When SnSi₅C₆ (No. 156) is calculated with GGA-PBEsol (remark: without LO-TO splitting), the highest phonon wavenumber at q = 0 (without LO–TO splitting) is 934 cm⁻¹. We ran GGA-PBE on AsMn₂SbO₆ (No. 160) (+3% biaxial strain in (0001), no Poisson relaxation) and found that its magnetization M is 0.80 Bohr magnetons per atom. When MnFeCo₂Ni₄ (No. 25) ((010) biaxial strain, ε = +1%) is calculated with rSCAN, the electronic density of states near the Fermi level (within about 0.2 eV) is 0.674 states/eV per atom, the spin polarization P close to the Fermi level is -56.86 % and the maximum spin magnetic moment on a single atom is 3.620 μ_B. We ran SevenNet-l3i5 (machine-learned potential) on AlGaAs₂ (No. 123) and found that its arithmetic mean of the Voigt and Reuss shear moduli is 27.30 GPa, its VRH-averaged elastic modulus E is 73.50 GPa, its c11 is 111.0 GPa, its c12 is 74.99 GPa, its c13 is 49.29 GPa and its c33 is 148.9 GPa. When Na₃Au₂ (No. 123) (under 2 GPa pressure) is calculated with SCAN, the electronic density of states near the Fermi level (within about 0.2 eV) is 0.202 states/eV per atom. We ran PET-OMat-S (machine-learned potential) on Al2CTe (R3m) and found that its bulk modulus B is 59 GPa. We ran GGA-PBE on Ti₄MoCN₄ (No. 44) and found that its bulk modulus B is 284 GPa. We ran GGA-PBE on beta-GaN and found that its average ε_∞ is 6.120. Experimentally, it has an electronic permittivity of 5.35 (zinc blende, single crystal, 300 K). We ran GGA-PBE on TaTi₃Si₂Ge₂ (No. 47) (+3% uniaxial deformation along [010]) and found that its electronic density of states near the Fermi level (within about 0.2 eV) is 0.627 states/eV per atom, its E(ε) − E(0) is 5.150 meV per atom and its σ (uniaxial, tension positive) is 3.671 GPa. We ran r2SCAN meta-GGA on YSc₂InN₄ (No. 25) and found that its effective mass of electrons is 0.31 m_0. When CuAu-type CuInS₂ (+2% uniaxial deformation along [100]) is calculated with PET-OMAD-S (machine-learned potential), the average volume per atom is 20.9 Å^3/atom. Experiment gives unstrained CuInS2 (I-42d) a volume of 21.22 Å³/atom (diffraction). When hcp Ni (No. 194) is calculated with GGA-PBEsol, the cell length a is 2.447 Å, the unit-cell edge length c is 4.014 Å, the volumetric mass density is 9.367 g/cm3, the ⟨d_NN⟩ is 2.447 Å, the shortest Ni–X distance (X in the first shell) is 2.447 Å and the longest Ni bond length in the first coordination shell is 2.454 Å. Experiment gives it a = 2.5, c = 4.09 Å (hexagonal, condensed from nickel vapour). Experiment gives Ni (fcc, Fm-3m) a density of 8.9 g/cm³ (298 K). When AsI₃ (No. 148) (+2% uniaxial deformation along [11̄00]) is calculated with PET-MAD-S 1.6+D3(BJ) (machine-learned potential), the E(ε) − E(0) is 0.937 meV per atom and the σ (uniaxial, tension positive) is 0.371 GPa. We ran GGA-PBE on ZrHf3O8 (P2/m) and found that its volumetric mass density is 8.091 g/cm3, its ⟨d_NN⟩ is 2.106 Å, its cell length a is 4.886 Å, its unit-cell parameter b is 3.244 Å, its unit-cell edge length c is 9.772 Å and its β angle of the conventional unit cell is 90.06 °. When CuGaO2 (Cmc21) (+1.5% biaxial strain in the (001) plane, other dimensions held) is calculated with rev-vdW-DF2, the ⟨d_NN⟩ is 1.922 Å, the shortest O–X distance (X in the first shell) is 1.850 Å and the longest O bond length in the first coordination shell is 2.238 Å. We ran DFT-LDA on Li2FeNi3O8 (R-3m) and found that its calculated E_g is 0.00 eV.